Calculated properties

formula & space group & case & experiment & theory & remark & result \\
\hline
strontium tin ruthenium oxide Sr2SnRuO6 & C2/m, monoclinic & - & - & GGA-PBE & doubtful: it includes the strain energy of another functional's geometry & ΔEf -1.96 eV/atom \\
WGeSi & I4mm, tetragonal & (001) in-plane biaxial strain of +3% & - & SCAN & - & DOS within ~0.2 eV of EF 0.094 states/eV per atom \\
palladium nickel germanide PdNiGe2 & P2_1/m, monoclinic & (001) in-plane biaxial strain of +1.5% & - & SevenNet-l3i5 (machine-learned potential) & - & volume 15.3 Å^3/atom \\
aluminium tantalate & Pnc2, orthorhombic & - & - & r²SCAN & - & ΔEf -3.17 eV/atom \\
potassium gold aluminum iodide K2AuAlI6 & P4/mmm, tetragonal & P = 6 GPa & - & GGA-PBE & - & calculated E_gap 0.00 eV \\
indium gallium telluride In3GaTe4 & I-42m, tetragonal & - & - & r²SCAN & - & volume 32.2 Å^3/atom \\
Ta2WMo2 intermetallic & Fmmm, orthorhombic & (001) in-plane biaxial strain of +3% & - & GGA-PBEsol & - & longest W bond length in the first coordination shell 2.864 Å; relative change in the (001) interplanar spacing -2.803 % \\
titanium orthosilicate & P2, monoclinic & (001) in-plane biaxial strain of +3.6% & - & GGA-PBE & - & cell length a 6.140 Å; b 5.605 Å; c-axis length 9.082 Å; density 2.231 g/cc; avg. NN distance rNN 1.690 Å; minimum first-shell distance around Ti 1.815 Å \\
RhCo3Ni4Al8 & P4/mmm & -1.2% uniaxial strain along [001] & - & LDA & - & mean transverse normal strain 0.501 % \\
BaB2SnO6 & R-3 & on the lattice of SrB2SnO6 & - & HSE06@PBE & - & calculated E_gap 6.26 eV \\
hcp Ag & P63/mmc & started as hcp & volume = 17.81 Å³/atom (diffraction) & EAM (force field) & - & volume 17.1 Å^3/atom \\
W3MoTeSe7 & Pm & +3% biaxial strain in the (001) plane & - & PBE+D3(BJ) & - & cell length a 6.159 Å; b 3.398 Å; c-axis length 12.31 Å; density 8.568 g/cc; avg. NN distance rNN 2.570 Å; minimum first-shell distance around Se 2.511 Å \\